formula  symmetry  case  method  remark  result  observed
K2TaNbO6  P4/mmm  -  PBEsol  doubtful  mean electron effective mass 0.39 electron masses  -
orthorhombic NbTa2HfSi4  Pmm2  -  PBE  -  density 9.361 g/cm³; mean distance to the nearest neighbour 2.665 Å; lattice constant a 3.403 Å; lattice constant b 7.956 Å; lattice constant c 4.885 Å; mean distance from the Nb site to its 12 nearest neighbours 2.910 Å  -
MnP-type NiSi  Pnma  -  r2SCAN  -  density of states within about 0.2 eV of the Fermi level 0.231 states/eV per atom  -
cubic CdFeCs2C6N6  Fm-3m  +2.4% (001) biaxial strain  PBE  -  density 3.008 g/cm³; mean distance to the nearest neighbour 1.626 Å; shortest distance from Cs to its first shell of neighbours 3.851 Å; longest distance from Cs to its first shell of neighbours 3.992 Å; strain normal to the (001) plane -1.680 %  -
Sc3In2GaN6  P3m1  -  PET-OMAD-S (machine-learned potential)  -  lowest optical phonon at the zone centre (negative if imaginary) 74.52 cm⁻¹  -
orthorhombic AlGaInSb3  Imm2  +1% strain applied along the [001] axis  PBEsol  -  volume 30.8 Å³ per atom  -
Ag9InSb2  P-6m2  -  PET-OMAD-S (machine-learned potential)  without LO-TO splitting  highest zone-center phonon frequency 168 cm⁻¹  -
hexagonal K3ClBr2  P-6m2  lattice fixed to that of Tl3ClBr2  HSE06@PBE  -  calculated smallest direct gap 5.566 eV  -
Cr2CdS4 thiospinel  -  -  revTPSS  -  net magnetic moment 0.86 μB per atom  saturation moment per atom 0.86 μB (spinel)
orthorhombic CdCa2GeO5  Pmm2  -  MACE-MPA-0 (machine-learned potential)  -  lowest optical phonon at the zone centre (negative if imaginary) -26.87 cm⁻¹  -
orthorhombic Cu2AgRh  Pmm2  -  PET-OMat-S (machine-learned potential)  -  formation energy 0.17 eV per atom  -
trigonal SiC  P3m1  -1.2% (10-10) biaxial strain  PBEsol  -  energy relative to the unstrained cell 5.416 meV/atom; mean in-plane stress, positive in tension -6.859 GPa  -
cubic BiLi3  -  -  LDA  -  volume 17.7 Å³ per atom  -
orthorhombic Ta2O5  Pmm2  +1% strain applied along the [001] axis  PBEsol  -  mean electron effective mass 0.57 electron masses  -
Fe3CoNi8  P2/m  +3% biaxial strain in the (010) plane, other dimensions held  LDA  -  calculated band gap 0.00 eV  -
monoclinic ZnHg2Te3  C2  -  PBE+D3(BJ)  doubtful: the gap is so narrow that the bands may be inverted  mean electron effective mass 0.23 electron masses  -
WO3  Pm-3m  -  PBEsol  -  lattice constant a 3.808 Å; density 6.971 g/cm³; mean distance to the nearest neighbour 1.904 Å  a = 3.772 Å (powder); WO3 (monoclinic, P21/c): density 7.2 g/cm³
tetragonal ordered In0.8Ga0.2As  I-4m2  -  PBE  without LO-TO splitting  highest zone-center phonon frequency 233 cm⁻¹  In0.8Ga0.2As (alloy, F-43m): highest zone-centre phonon 250 cm⁻¹ (far-infrared reflectivity)
trigonal ordered CdSe0.5Te0.5  P3m1  -  Stillinger-Weber (force field)  -  lowest optical phonon at the zone centre (negative if imaginary) 62.56 cm⁻¹  -
rhombohedral ordered Si0.5Ge0.5  R-3m  -0.5% (0001) biaxial strain  PBEsol  -  calculated band gap 0.27 eV  Si0.5Ge0.5 (alloy, amorphous): optical gap 1.43 eV (film, hydrogenated a-Si,Ge:H, about 50 at.% Ge, magnetron sputtered, Tauc plot)
tetragonal Zr2CN  P4/mmm  +2.4% (001) biaxial strain  PBEsol  -  density of states within about 0.2 eV of the Fermi level 0.263 states/eV per atom; mean Fermi velocity 7.758 10⁵ m/s  -
rhombohedral B6N5As  R32  -  PBE0@PBE  -  calculated smallest direct gap 3.168 eV  -
orthorhombic NiCoSi2  Pmn21  -  RPBE  -  density of states within about 0.2 eV of the Fermi level 0.355 states/eV per atom  -
trigonal TaGaCGe  P3m1  -  PBE  -  density 7.955 g/cm³; mean distance to the nearest neighbour 2.219 Å; lattice constant a 3.348 Å; lattice constant c 14.42 Å; mean distance from the Ta site to its first shell of neighbours 2.052 Å  -
tetragonal Cu2Mg3P2S  P4/mmm  -  PBEsol  -  calculated band gap 0.00 eV  -
ZrRuNiSi2  I-4m2  -  MACE-MPA-0 (machine-learned potential)  without LO-TO splitting  highest zone-center phonon frequency 450 cm⁻¹  -
tetragonal Al4Ni3Pt  P4/mmm  (001) in-plane biaxial strain of +2.4%, no out-of-plane cell relaxation  PBE  -  density of states at the Fermi level 0.425 states/eV per atom; energy relative to the unstrained cell 14.25 meV/atom; mean in-plane stress, positive in tension 7.048 GPa  -
cubic MoGe3  Pm-3n  -  PBE  -  density of states within about 0.2 eV of the Fermi level 0.554 states/eV per atom  -
C15 Zn2Hf  Fd-3m  -  PBEsol  -  volume 15.8 Å³ per atom  volume 16.34 Å³/atom (diffraction)
trigonal Au3RbPI  P3m1  -  PBE  -  volume 35.1 Å³ per atom  -
rhombohedral AlGaIn2Se6  R3  -  RPBE  -  volume 25.3 Å³ per atom  -
beta-NaFeO2-type MgSiN2  -  -  LDA  -  volume 10.4 Å³ per atom  -